Simulation summary

Compound	Symmetry	System	Method	Result	experiment
Cu$_{4}$MnSi$_{2}$S$_{7}$	C2, monoclinic	-	DFT-HSE06	cell parameter a 11.60 angstrom; unit cell dimension b 5.391 angstrom; unit-cell edge length c 8.345 angstrom; volumetric mass density 3.807 g/cm³; mean nearest-neighbor separation 2.201 angstrom; lattice parameter β (conventional cell) 99.67 °	-
gamma′-Ni3Al	Pm-3m	-	DFT-PBEsol	cell parameter a 3.519 angstrom; volumetric mass density 7.737 g/cm³; mean nearest-neighbor separation 2.488 angstrom; minimum distance from Ni to its nearest neighbors 2.488 angstrom; longest Ni bond length in the first coordination shell 2.488 angstrom	a = 3.57 Å (L1_2 (γ'), 298 K, stoichiometric), density 7.5 g/cm³
ZnHg4Se2Te3	I-4m2	-0.5% biaxial strain in the (001) plane	DFT-r2SCAN	cell parameter a 4.455 angstrom; unit-cell edge length c 31.89 angstrom; volumetric mass density 7.392 g/cm³; mean nearest-neighbor separation 2.701 angstrom; minimum distance from Se to its nearest neighbors 2.700 angstrom; longest Se bond length in the first coordination shell 2.702 angstrom	-
thallium copper titanium telluride TlCuTiTe$_{3}$	P2$_{1}$/m, monoclinic	-	DFT-HSE06	cell parameter a 8.594 angstrom; unit cell dimension b 3.996 angstrom; unit-cell edge length c 10.53 angstrom; volumetric mass density 6.976 g/cm³; mean nearest-neighbor separation 2.785 angstrom; lattice parameter β (conventional cell) 113.1 °	a = 8.409, b = 3.956, c = 10.261 Å (single crystal, 115 K, single-crystal X-ray diffraction, on the paper's own axes)
hafnium niobium phosphide HfNb$_{2}$P	Cmcm, orthorhombic	+3% biaxial strain in the (001) plane	DFT-r2SCAN	cell parameter a 3.610 angstrom; unit cell dimension b 10.19 angstrom; unit-cell edge length c 7.838 angstrom; volumetric mass density 9.108 g/cm³; mean nearest-neighbor separation 2.624 angstrom; minimum distance from Nb to its nearest neighbors 2.561 angstrom	-
Ti2Sn2S5Se3	P3m1	at 2 GPa	HSE06+D3	cell parameter a 3.555 angstrom; unit-cell edge length c 23.16 angstrom; volumetric mass density 4.783 g/cm³; mean nearest-neighbor separation 2.506 angstrom; Ti-site bond length averaged over the 6 nearest neighbours 2.490 angstrom	-
C$_{52}$H$_{32}$N$_{6}$	P$\bar{1}$, triclinic	-	HSE06+D3	cell parameter a 8.500 angstrom; unit cell dimension b 8.728 angstrom; unit-cell edge length c 14.40 angstrom; volumetric mass density 1.325 g/cm³; mean nearest-neighbor separation 1.162 angstrom; minimum distance from C to its nearest neighbors 1.079 angstrom	a = 8.654, b = 8.868, c = 14.316 Å (single crystal, 295 K, single-crystal X-ray diffraction, on the paper's own axes)
AuSi$_{4}$Sb$_{2}$	C2/m, monoclinic	-2% biaxial strain in the (001) plane	DFT-r2SCAN	cell parameter a 13.56 angstrom; unit cell dimension b 3.725 angstrom; unit-cell edge length c 6.362 angstrom; volumetric mass density 6.201 g/cm³; mean nearest-neighbor separation 2.487 angstrom; minimum distance from Sb to its nearest neighbors 2.589 angstrom	-